Ba2PbTiO6 (space group Pm)
functional: r2SCAN
calculated minimum vertical gap between the valence and conduction bands: 1.41 eV

NaAu(SO4)2 (space group P21/c)
functional: r2SCAN
volume per atom: 13.7 Å3/atom
measured: volume = 13.67 Å³/atom (diffraction)

CaMgS2 (space group R-3m)
functional: HSE06
calculated electronic band gap: 3.80 eV

V2Mo3O14 (space group P21/m)
functional: r2SCAN
G-modulus: 45 GPa
Young's modulus of elasticity: 116 GPa

MgSb2S4 (space group C2/m)
functional: r2SCAN
net magnetization: 0.00 μB/atom

MoTeF12 (space group P21/m), I on Te's site
functional: the study of a defect in HSE06 (with r2SCAN+rVV10's lattice and size correction)
dopant donor level below the CBM (HSE06): 2.74 eV
acceptor transition level of the defect above the valence band maximum (HSE06): 5.70 eV
HSE06 energy separation between the deepest defect level and the nearest band edge: 2.74 eV

CuMg31Ti7TaN32 (space group P1)
functional: r2SCANh
enthalpy of formation: -1.14 eV/atom

InS (space group P-6m2)
functional: rev-vdW-DF2
enthalpy of formation: -0.55 eV/atom
measured: InS (Pnnm): formation enthalpy = -138.1 kJ/mol (298.15 K)

(N2O)(PF5)7 (space group P3m1)
functional: r2SCAN+rVV10
net magnetization: 0.00 μB/atom

Co3PtO (space group R-3m)
functional: r2SCAN
site magnetic moment (max.): 2.00 μB
net magnetization: 0.00 T
unsigned degree of spin polarisation at EF: 0.00 %
magnetic energy difference ΔE = E_other − EFM (lowest-energy other order): -12 meV per magnetic atom

Ni14CuZn5N4 (space group P4/m), (001) surface
functional: the study of adsorption in HSE06 (starting from r2SCAN's structures)
E_ads(N) from HSE06: -1.13 eV
E_ads(O) from HSE06: -0.55 eV
E_ads(N) − E_ads(O) (HSE06): -0.58 eV

Ce2ThO6 (space group Immm)
functional: r2SCAN
crystallographic density Dx: 8.12 g/cm³
energy relative to competing phases: 7 meV/atom
atomisation energy per atom: 7.31 eV/atom